DFT results

r²SCAN predicts that CaCu2Se2 (P-3m1) has an elastic shear modulus of 14 GPa and a modulus of elasticity in tension of 40 GPa. r2SCAN+U gives orthorhombic BaCrF5 (P212121, #19) an elastic shear modulus of 26 GPa and a modulus of elasticity in tension of 67 GPa. r²SCAN gives beta-manganese sulfide (F-43m, #216) an elastic shear modulus of 18 GPa and a modulus of elasticity in tension of 49 GPa. r²SCAN predicts that monoclinic Mn2NbS6 (C2/m, #12) has an elastic shear modulus of 17 GPa and a modulus of elasticity in tension of 42 GPa. r²SCAN predicts that CaNi2As2 (I4/mmm) has an elastic shear modulus of 46 GPa and a modulus of elasticity in tension of 117 GPa. r²SCAN predicts that scheelite-type calcium molybdate has an elastic shear modulus of 41 GPa and a modulus of elasticity in tension of 105 GPa. In experiments on it, the shear modulus is 39.9 GPa (powellite, single crystal, 298 K, isotropic average) and the Young's modulus is 103 GPa. r2SCAN+U predicts that orthorhombic Li2MnGeO4 (Pmn21, #31) has an elastic shear modulus of 41 GPa and a modulus of elasticity in tension of 106 GPa. r²SCAN predicts that perovskite potassium zinc fluoride has an elastic shear modulus of 40 GPa and a modulus of elasticity in tension of 103 GPa. Measurements on KZnF3 (Pm-3m) find a shear modulus of 39.2 GPa (Voigt average of measured elastic constants). r²SCAN predicts that L12 ZrIr3 (Pm-3m, #221) has an elastic shear modulus of 165 GPa and a modulus of elasticity in tension of 416 GPa. r²SCAN gives cubic YTa3N6 (Ia-3, #206) an elastic shear modulus of 95 GPa and a modulus of elasticity in tension of 248 GPa. r2SCAN+rVV10 predicts that triclinic La3PN5 (P-1, #2) has an elastic shear modulus of 38 GPa and a modulus of elasticity in tension of 103 GPa. r²SCAN gives alpha-gadolinium metaborate an elastic shear modulus of 45 GPa and a modulus of elasticity in tension of 122 GPa. r²SCAN gives tetragonal Pt5AlP (P4/mmm, #123) an elastic shear modulus of 81.6 GPa and a modulus of elasticity in tension of 220 GPa. r2SCAN+U predicts that monoclinic KCuPO4·H2O (P21/c, #14) has an elastic shear modulus of 12 GPa and a modulus of elasticity in tension of 32 GPa. r2SCAN+rVV10 predicts that (NO)(BrF4) (I4cm) has an elastic shear modulus of 8 GPa and a modulus of elasticity in tension of 23 GPa. r²SCAN predicts that cubic Gd3InO6 (Ia-3, #206) has an elastic shear modulus of 54 GPa and a modulus of elasticity in tension of 144 GPa. r2SCAN+rVV10 predicts that Ca3AsN (Pnma) has an elastic shear modulus of 50 GPa and a modulus of elasticity in tension of 121 GPa. r²SCAN gives rhombohedral Ti4PbC3 (R-3m, #166) an elastic shear modulus of 97.8 GPa and a modulus of elasticity in tension of 246 GPa. r²SCAN gives tetragonal CaRh2Ge2 (I4/mmm, #139) an elastic shear modulus of 63 GPa and a modulus of elasticity in tension of 160 GPa. r²SCAN gives AlB2-type scandium diboride an elastic shear modulus of 204 GPa and a modulus of elasticity in tension of 455 GPa. Measurements on it find a Young's modulus of 480 GPa (experiment quoted from Levchenko et al.). PBEsol gives rock-salt SnTe (Fm-3m) an elastic shear modulus of 30.3 GPa and a modulus of elasticity in tension of 75 GPa. Experiment gives SnTe (Fm-3m) a shear modulus of 20.8 GPa (isotropic average of measured elastic constants) and a Young's modulus of 51.2 GPa (ultrasonic pulse echo). r²SCAN predicts that monoclinic YSb3S6 (P21/m, #11) has an elastic shear modulus of 17 GPa and a modulus of elasticity in tension of 42 GPa. r²SCAN predicts that W (P42/mnm) (no spin) has an elastic shear modulus of 117 GPa and a modulus of elasticity in tension of 313 GPa. Measurements on W (Im-3m) find a shear modulus of 150 GPa (soft). Measurements on W (phase not stated) find a Young's modulus of 416 GPa (89 K). PBEsol gives A15 Ti3Au an elastic shear modulus of 79.4 GPa and a modulus of elasticity in tension of 203 GPa. r²SCAN gives tetragonal CuHg2GaS4 (I-42m, #121) an elastic shear modulus of 22 GPa and a modulus of elasticity in tension of 60 GPa. r²SCAN predicts that RhSn3 (Cmce) has an elastic shear modulus of 50 GPa and a modulus of elasticity in tension of 126 GPa. r2SCAN+rVV10 predicts that rhombohedral Li4BaAs2 (R-3m, #166) has an elastic shear modulus of 31 GPa and a modulus of elasticity in tension of 74 GPa. r²SCAN predicts that ZrMn6GaSn5 (P-6m2) has an elastic shear modulus of 55 GPa and a modulus of elasticity in tension of 131 GPa. r²SCAN predicts that Y4ZrN5 (I4/m) has an elastic shear modulus of 139 GPa and a modulus of elasticity in tension of 334 GPa. r²SCAN predicts that orthorhombic ZrIrAs (Pnma, #62) has an elastic shear modulus of 89 GPa and a modulus of elasticity in tension of 233 GPa. r²SCAN predicts that trigonal GaGeO3 (P-31m, #162) has an elastic shear modulus of 64 GPa and a modulus of elasticity in tension of 165 GPa. r²SCAN gives orthorhombic KSi2N3 (Cmc21, #36) an elastic shear modulus of 134 GPa and a modulus of elasticity in tension of 328 GPa.